[r2SCAN meta-GGA] Mo2CrMn3 (space group R-3m), vanadium incorporated on the chromium sublattice, 1 out of 4: lattice parameter along the a axis = 4.751 angstrom, lattice parameter c = 11.41 angstrom, average distance from the impurity site to the 6 nearest atoms = 2.367 angstrom, volume change per atom = 0.579 %
[DFT (PBEsol)] Ca5H5BrCl9 (space group P1), middle dopant–dopant configuration: lattice parameter along the a axis = 10.78 angstrom, cell parameter along the b axis = 10.99 angstrom, lattice parameter c = 10.95 angstrom, minimum distance between the two bromine atoms = 5.747 angstrom
[r2SCAN meta-GGA] Zr2NiSi3 (space group Fmmm), titanium incorporated on the zirconium sublattice (next to 2 Ni and 10 Si), 1 out of 8: lattice parameter along the a axis = 7.342 angstrom, cell parameter along the b axis = 7.688 angstrom, lattice parameter c = 13.32 angstrom, average distance from the impurity site to the 12 nearest atoms = 2.879 angstrom, volume change per atom = -1.095 %
[r2SCAN meta-GGA] Nb2W5 (space group R-3m): lattice parameter along the a axis = 4.522 angstrom, lattice parameter c = 19.46 angstrom, density = 15.97 g cm⁻³, average distance from each atom to its closest neighbor = 2.741 angstrom, shortest interatomic distance d_min = 2.692 angstrom
[HSE06 hybrid DFT] Fr2AgSbCl6 (space group Fm-3m): lattice parameter along the a axis = 10.85 angstrom
[r2SCAN meta-GGA] LaY2Ga6 (space group P-31m): lattice parameter along the a axis = 7.302 angstrom, lattice parameter c = 4.268 angstrom
[r2SCAN meta-GGA] AuCu6Sn5 (space group P-6m2), Pd substituting for Cu (site 1 of 3), 1 in 18: lattice parameter along the a axis = 4.082 angstrom, lattice parameter c = 15.24 angstrom, average distance from the impurity site to the 8 nearest atoms = 2.696 angstrom, volume change per atom = 0.618 %
[r2SCAN meta-GGA] Au3Ag7In2 (space group P3m1), Li substituting for Ag (site 1 of 7), 1 in 28: lattice parameter along the a axis = 3.002 angstrom, lattice parameter c = 28.16 angstrom, average distance from the impurity site to the 12 nearest atoms = 2.959 angstrom, volume change per atom = -0.201 %
[r2SCAN meta-GGA] CdSiP2 (space group I-42d): lattice parameter along the a axis = 5.695 angstrom, lattice parameter c = 10.48 angstrom [experiment: a = 5.678, c = 10.423 Å (tetragonal)]
[r2SCAN meta-GGA] Cu3Si2 (space group R-3m): lattice parameter along the a axis = 2.682 angstrom, lattice parameter c = 29.40 angstrom
[DFT (PBEsol)] AlN (space group Fm-3m): lattice parameter along the a axis = 4.045 angstrom [experiment: a = 4.045 Å (powder)]
[HSE06 hybrid DFT] Ba2Sc2O5 (space group Cm), nitrogen incorporated on the oxygen sublattice (4-fold site), 1 out of 20: lattice parameter along the a axis = 8.484 angstrom, cell parameter along the b axis = 16.33 angstrom, lattice parameter c = 5.938 angstrom, average distance from the impurity site to the 2 nearest atoms = 2.087 angstrom, volume change per atom = 0.349 %
[r2SCAN meta-GGA] beta-Ti3Au (space group Pm-3n), palladium incorporated on the titanium sublattice, 1 out of 24: lattice parameter along the a axis = 5.079 angstrom, average distance from the impurity site to the 14 nearest atoms = 2.949 angstrom, volume change per atom = -0.328 %
[r2SCAN meta-GGA] Ag2CuSnSe4 (space group I-4), cobalt incorporated on the copper sublattice, 1 out of 4: lattice parameter along the a axis = 5.975 angstrom, lattice parameter c = 11.46 angstrom, average distance from the impurity site to the 4 nearest atoms = 2.392 angstrom, volume change per atom = 0.381 %
[r2SCAN meta-GGA] antiperovskite Mn4N (space group Pm-3m), silver incorporated on the manganese sublattice (12-fold site), 1 out of 32: lattice parameter along the a axis = 3.985 angstrom, average distance from the impurity site to the 12 nearest atoms = 2.824 angstrom, volume change per atom = 0.231 %
[r2SCAN meta-GGA] Ta3V2C5 (space group R-3m): lattice parameter along the a axis = 3.087 angstrom, lattice parameter c = 37.36 angstrom
[r2SCAN meta-GGA] In3GaP2Sb2 (space group P1): lattice parameter along the a axis = 4.304 angstrom, cell parameter along the b axis = 7.510 angstrom, lattice parameter c = 7.519 angstrom
[r2SCAN meta-GGA] KIO2F2 (space group Pca2_1): lattice parameter along the a axis = 8.306 angstrom, cell parameter along the b axis = 6.063 angstrom, lattice parameter c = 8.331 angstrom [experiment: a = 8.394 Å (on the paper's own axes)]
[r2SCAN meta-GGA] V2Nb2C3Si (space group P3m1), tantalum incorporated on the vanadium sublattice (site 3 of 4), dopant: Ta, 25%: lattice parameter along the a axis = 3.105 angstrom, lattice parameter c = 22.34 angstrom, average distance from the impurity site to the 6 nearest atoms = 2.209 angstrom, volume change per atom = 2.584 %
[r2SCAN meta-GGA] HfCrAl4 (space group Pmma): lattice parameter along the a axis = 7.607 angstrom, cell parameter along the b axis = 3.964 angstrom, lattice parameter c = 6.579 angstrom, density = 5.665 g cm⁻³, average distance from each atom to its closest neighbor = 2.522 angstrom, shortest interatomic distance d_min = 2.370 angstrom
[r2SCAN meta-GGA] TaIr3 (space group R-3m): lattice parameter along the a axis = 5.532 angstrom, lattice parameter c = 20.12 angstrom, density = 21.23 g cm⁻³, average distance from each atom to its closest neighbor = 2.724 angstrom, shortest interatomic distance d_min = 2.715 angstrom [experiment: TaIr3 (Pm-3m): density = 20.6 g/cm³ (approximate)]
[r2SCAN meta-GGA] Cu2GeSe3 (space group Cmc2_1), sulfur incorporated on the selenium sublattice (next to 3 Cu and 1 Ge), 1 out of 18: lattice parameter along the a axis = 11.68 angstrom, cell parameter along the b axis = 6.771 angstrom, lattice parameter c = 6.482 angstrom, average distance from the impurity site to the 4 nearest atoms = 2.268 angstrom, volume change per atom = -0.902 %
[r2SCAN meta-GGA] In3GaAs2Sb2 (space group C2), lead incorporated on the indium sublattice (site 2 of 2), 1 out of 12: lattice parameter along the a axis = 13.84 angstrom, cell parameter along the b axis = 6.270 angstrom, lattice parameter c = 6.267 angstrom, average distance from the impurity site to the 4 nearest atoms = 2.885 angstrom, volume change per atom = 1.403 %
[r2SCAN meta-GGA] Au8Ag3Al2 (space group Cmmm), germanium incorporated on the aluminum sublattice, 1 out of 4: lattice parameter along the a axis = 7.677 angstrom, cell parameter along the b axis = 15.14 angstrom, lattice parameter c = 4.171 angstrom, average distance from the impurity site to the 8 nearest atoms = 2.641 angstrom, volume change per atom = 1.373 %